Task: estimate the DFT-PBEsol result for WMoGe2Si2 (space group #12).
Answer: density of states within about 0.2 eV of the Fermi level 0.138 states/eV per atom

Task: estimate the DFT-PBE result for C15 MgZn2 (space group #227) (relaxed from Fd-3m).
Answer: density of states within about 0.2 eV of the Fermi level 0.247 states/eV per atom and energy relative to the P63/mmc structure 2.00 meV/atom

As measured, MnPt3 (Pm-3m) at ambient pressure has an ordered moment of 3.6 μB (for Mn, 77 K, neutron diffraction with magnetization).
Q: What does DFT (r2SCAN) give for L12 MnPt3 (at p = 1.5 GPa)?
A: The density of states within about 0.2 eV of the Fermi level is 0.709 states/eV per atom, the mean Fermi velocity is 4.778 10⁵ m/s, the spin polarisation near the Fermi level is 21.32 % and the largest spin moment on one atom is 4.036 μB.

Q: What does DFT-PBE give for Hg2SSe (space group #166)?
A: The density of states within about 0.2 eV of the Fermi level is 0.504 states/eV per atom, the mean Fermi velocity is 4.944 10⁵ m/s, the shear modulus (Hill average) is 16.83 GPa, the Young's modulus (Hill average) is 46.27 GPa, the elastic constant C11 is 85.48 GPa and the elastic constant C12 is 50.66 GPa.

Task: estimate the DFT (r2SCAN) result for Au2Bi (space group #194) (at p = 1 GPa).
Answer: density of states within about 0.2 eV of the Fermi level 0.346 states/eV per atom

Q: What does PBEsol+D3(BJ) give for MgAg2In (space group Fm-3m)?
A: The density of states within about 0.2 eV of the Fermi level is 0.197 states/eV per atom and the mean Fermi velocity is 14.21 10⁵ m/s.

Q: What does DFT-PBE give for CaLaBi2O6 (space group #225) (constrained to the CaLaTi2O6 lattice) (remark: doubtful)?
A: The density of states within about 0.2 eV of the Fermi level is 0.586 states/eV per atom.

Task: estimate the DFT-PBE result for Hf3VAlSi3 (space group #6) (uniaxial [010] strain of +3.6%, laterally clamped).
Answer: density of states within about 0.2 eV of the Fermi level 0.351 states/eV per atom

Task: estimate the rev-vdW-DF2 result for TaWSe4 (space group #187).
Answer: density of states within about 0.2 eV of the Fermi level 0.440 states/eV per atom

Task: estimate the DFT-PBEsol result for HfNbCN (space group R3m) (+4.5% biaxial strain in the (0001) plane, other dimensions held).
Answer: density of states within about 0.2 eV of the Fermi level 0.372 states/eV per atom, mean Fermi velocity 6.176 10⁵ m/s, energy relative to the unstrained cell 89.17 meV/atom and mean in-plane stress, positive in tension 25.78 GPa

Q: What does r²SCAN+rVV10 give for 1T-TaS2 (space group P-3m1)?
A: The density of states within about 0.2 eV of the Fermi level is 0.494 states/eV per atom and the mean Fermi velocity is 5.396 10⁵ m/s.

Q: What does DFT (LDA) give for RuCu3 (space group #123)?
A: The density of states within about 0.2 eV of the Fermi level is 0.770 states/eV per atom and the mean Fermi velocity is 4.386 10⁵ m/s.

Q: What does DFT-PBE give for Fe2SeTe (space group #59) (-2.4% [001] uniaxial strain)?
A: The density of states within about 0.2 eV of the Fermi level is 0.967 states/eV per atom, the spin polarisation near the Fermi level is -17.01 % and the largest spin moment on one atom is 1.500 μB.

Experiment gives CrB2 (P6/mmm) an ordered moment of 0.5 μB (for Cr, in a cycloidal order, by neutron scattering, on a very thin sample).
Q: What does DFT-PBE give for AlB2-type CrB2 (at p = 4 GPa)?
A: The density of states within about 0.2 eV of the Fermi level is 0.735 states/eV per atom, the mean Fermi velocity is 2.952 10⁵ m/s, the spin polarisation near the Fermi level is 43.21 %, the largest spin moment on one atom is 1.016 μB, the Drude plasma energy (mean over directions) is 5.630 eV and the Drude plasma energy (in the basal plane) is 5.229 eV.

Q: What does revPBE+D3(BJ) give for Ge2SiC (space group #115)?
A: The density of states within about 0.2 eV of the Fermi level is 0.044 states/eV per atom.

Q: What does DFT (LDA) give for MoSnS3Se (space group P3m1) (remark: doubtful)?
A: The density of states within about 0.2 eV of the Fermi level is 0.235 states/eV per atom.

Task: estimate the DFT-PBEsol result for hexagonal MoP (biaxially strained by +1% in the (0001) plane).
Answer: density of states within about 0.2 eV of the Fermi level 0.410 states/eV per atom, mean Fermi velocity 5.985 10⁵ m/s, energy relative to the unstrained cell 3.214 meV/atom and mean in-plane stress, positive in tension 3.855 GPa

Task: estimate the DFT (LDA) result for ZrTi3Si2Ge2 (space group Pm) (at 4 GPa).
Answer: density of states within about 0.2 eV of the Fermi level 0.409 states/eV per atom

Task: estimate the optB88-vdW result for HfTa2C3 (space group Immm) (+2.25% biaxial strain in the (001) plane).
Answer: density of states within about 0.2 eV of the Fermi level 0.272 states/eV per atom, energy relative to the unstrained cell 22.69 meV/atom and mean in-plane stress, positive in tension 13.42 GPa

Task: estimate the DFT (LDA) result for Ag2BiPO6 (space group #146) (-1.2% [0001] uniaxial strain) (remark: doubtful).
Answer: density of states within about 0.2 eV of the Fermi level 0.219 states/eV per atom

Experiment gives unstrained KMnP (P4/nmm) an ordered moment of 3.96 μB (powder, for Mn, 12 K, neutron diffraction).
Q: What does DFT (LDA) give for KMnP (space group #129) (biaxially strained by +1.5% in the (001) plane) (remark: not the ground state)?
A: The density of states within about 0.2 eV of the Fermi level is 0.864 states/eV per atom, the spin polarisation near the Fermi level is -52.59 % and the largest spin moment on one atom is 1.687 μB.

Q: What does DFT-PBEsol give for SnSi4C (space group #156) (biaxially strained by +0.8% in the (0001) plane) (remark: doubtful)?
A: The density of states within about 0.2 eV of the Fermi level is 0.249 states/eV per atom.

Q: What does DFT (LDA) give for SrCaAl2O6 (space group P4/mmm) (+1.5% uniaxial strain along [001])?
A: The density of states within about 0.2 eV of the Fermi level is 0.644 states/eV per atom.

Q: What does DFT (r2SCAN) give for Al2Nb (space group #191) (constrained to the Al2Mo lattice)?
A: The density of states within about 0.2 eV of the Fermi level is 0.506 states/eV per atom and the mean Fermi velocity is 4.972 10⁵ m/s.